We ran HSE06 on Rh2O3(II)-type In2O3 and found that its V/N is 12.3 Å^3/atom. In experiments on In2O3 (R-3c), the volume is 12.61 Å³/atom (diffraction).